Calculated properties

* cubic platinum (Pt) [Fm$\bar{3}$m, no. 225]: DFT-r2SCAN N(E) within ~0.4 eV of E$_F$ 1.482 states/eV per atom, free-carrier plasma energy averaged over all directions 8.848 eV, mean ρ$_0$ × λ over crystal directions 3.613 10⁻¹⁶ Ω m²; vs lab value: plasma energy 5.15 eV (Drude fit by eye to infrared optical constants)
* BaSrCa4La2Ni2 [I4/mmm]: r2SCAN+SOC N(E) within ~0.4 eV of E$_F$ 0.874 states/eV per atom
* monoclinic VCu$_4$ [C2/m, no. 12]: PBEsol+SOC (remark: not the ground state) N(E) within ~0.4 eV of E$_F$ 0.753 states/eV per atom, highest spin magnetic moment among all atomic sites 1.268 μB, largest absolute orbital contribution to an atom's magnetic moment 0.009 μB
* monoclinic Y$_3$LuGa$_4$ [Cm, no. 8]: SG4 N(E) within ~0.4 eV of E$_F$ 0.786 states/eV per atom
* rhombohedral MgTaN$_2$ [R$\bar{3}$m, no. 166]: rev-vdW-DF2 N(E) within ~0.4 eV of E$_F$ 0.280 states/eV per atom
* antiperovskite La$_3$SnN: BEEF-vdW N(E) within ~0.4 eV of E$_F$ 0.771 states/eV per atom, highest Γ-point phonon frequency of the simulation cell 289.6 cm^-1
* tetragonal Sc$_2$Sb [P4/nmm, no. 129]: DFT (LDA) N(E) within ~0.4 eV of E$_F$ 0.900 states/eV per atom
* Sc4Pd3PtZn2 [Cm]: DFT-r2SCAN N(E) within ~0.4 eV of E$_F$ 0.629 states/eV per atom, highest Γ-point phonon frequency of the simulation cell 262.5 cm^-1, mixing energy relative to Sc$_2$Pd$_2$Zn and Sc$_2$Pt$_2$Zn in the Immm structure -4.518 meV atom⁻¹
* tetragonal RuRhPt$_4$Al$_6$ [I4/mmm, no. 139]: DFT (LDA) N(E) within ~0.4 eV of E$_F$ 0.285 states/eV per atom
* tetragonal CoPt$_4$Zn [P4/mmm, no. 123]: WC N(E) within ~0.4 eV of E$_F$ 0.815 states/eV per atom, DOS spin polarization near E$_F$ -28.61 %, highest spin magnetic moment among all atomic sites 2.011 μB
* tetragonal Hf$_4$TaW$_3$Si$_4$ [I$\bar{4}$2m, no. 121], under biaxial strain of -2.25% in the (001) plane: DFT-r2SCAN (remark: doubtful) N(E) within ~0.4 eV of E$_F$ 0.415 states/eV per atom
* monoclinic Al$_6$AsP$_2$Sb$_3$ [C2/m, no. 12]: DFT-HSE06 N(E) within ~0.4 eV of E$_F$ 0.300 states/eV per atom
* monoclinic ZrWSn$_2$S$_8$ [C2/m, no. 12]: BEEF-vdW N(E) within ~0.4 eV of E$_F$ 0.382 states/eV per atom
* monoclinic titanium tritelluride (TiTe$_3$) [P2$_1$/m, no. 11]: HSE06+D3(BJ) N(E) within ~0.4 eV of E$_F$ 0.258 states/eV per atom
* monoclinic Au$_4$Ag [C2/m, no. 12]: DFT-PBEsol N(E) within ~0.4 eV of E$_F$ 0.262 states/eV per atom
* orthorhombic V$_3$CuAg [Cmcm, no. 63]: DFT-HSE06 N(E) within ~0.4 eV of E$_F$ 0.574 states/eV per atom, highest Γ-point phonon frequency of the simulation cell 311.4 cm^-1, mixing energy relative to V$_3$Ag$_2$ and V$_3$Cu$_2$ in the I4/mmm structure 50.81 meV atom⁻¹
* La3FeBi [R3m]: DFT-r2SCAN N(E) within ~0.4 eV of E$_F$ 0.721 states/eV per atom
* tetragonal La$_3$LuLi$_4$O$_4$ [I4mm, no. 107], at the lattice parameters of La$_3$LuAg$_4$O$_4$: DFT-PBEsol N(E) within ~0.4 eV of E$_F$ 0.469 states/eV per atom
* Nb2PtAl3 [P63/mmc], on the lattice of Nb2NiAl3: DFT-PBEsol N(E) within ~0.4 eV of E$_F$ 0.381 states/eV per atom
* Hf2Sn [Fmmm]: TM N(E) within ~0.4 eV of E$_F$ 0.599 states/eV per atom
* IrCrO4 [Cmmm]: DFT (LDA) N(E) within ~0.4 eV of E$_F$ 0.366 states/eV per atom, DOS spin polarization near E$_F$ 26.45 %, highest spin magnetic moment among all atomic sites 1.973 μB
* trigonal Ti$_5$VCN$_5$ [P3m1, no. 156]: DFT-r2SCAN N(E) within ~0.4 eV of E$_F$ 0.432 states/eV per atom
* monoclinic Ca$_2$Os$_2$SiGeC [Cm, no. 8]: DFT-HSE06 N(E) within ~0.4 eV of E$_F$ 0.269 states/eV per atom, Hill shear modulus 64.77 GPa, aggregate Young's modulus Y (VRH) 160.3 GPa, highest Γ-point phonon frequency of the simulation cell 925.0 cm^-1, mixing energy relative to Ca$_2$Os$_2$Ge$_2$C and Ca$_2$Os$_2$Si$_2$C in the C2/m structure -2.010 meV atom⁻¹, Poisson's ratio ν$_H$ in the Hill approximation 0.237
* rhombohedral Pt$_3$Se$_8$ [R$\bar{3}$, no. 148]: DFT-PBEsol N(E) within ~0.4 eV of E$_F$ 0.547 states/eV per atom
* tetragonal Pd$_2$CuIn [I4/mmm, no. 139]: mBEEF N(E) within ~0.4 eV of E$_F$ 0.256 states/eV per atom
* trigonal Zr$_2$O [P$\bar{3}$m1, no. 164]: DFT-PBEsol N(E) within ~0.4 eV of E$_F$ 0.400 states/eV per atom, highest Γ-point phonon frequency of the simulation cell 407.5 cm^-1
* monoclinic Ca$_2$CoNi$_2$ [C2/m, no. 12]: DFT-PBEsol (remark: not the ground state) N(E) within ~0.4 eV of E$_F$ 1.055 states/eV per atom, Hill shear modulus 37.68 GPa, aggregate Young's modulus Y (VRH) 96.75 GPa, highest Γ-point phonon frequency of the simulation cell 268.7 cm^-1, highest spin magnetic moment among all atomic sites 1.032 μB, Poisson's ratio ν$_H$ in the Hill approximation 0.284
* monoclinic SbN$_2$Se$_2$ [C2/m, no. 12]: HSE06+D3(BJ) N(E) within ~0.4 eV of E$_F$ 0.265 states/eV per atom
* trigonal NbSi$_5$C$_6$ [P3m1, no. 156]: GFN1-xTB (tight binding) N(E) within ~0.4 eV of E$_F$ 0.317 states/eV per atom
* orthorhombic titanium monotelluride (TiTe) [Pnma, no. 62]: DFT-HSE06 N(E) within ~0.4 eV of E$_F$ 0.387 states/eV per atom
* monoclinic YHfP$_2$ [C2/m, no. 12]: DFT-HSE06 N(E) within ~0.4 eV of E$_F$ 0.296 states/eV per atom
* Ti4TaV3Mn2 [Amm2]: BLYP N(E) within ~0.4 eV of E$_F$ 1.480 states/eV per atom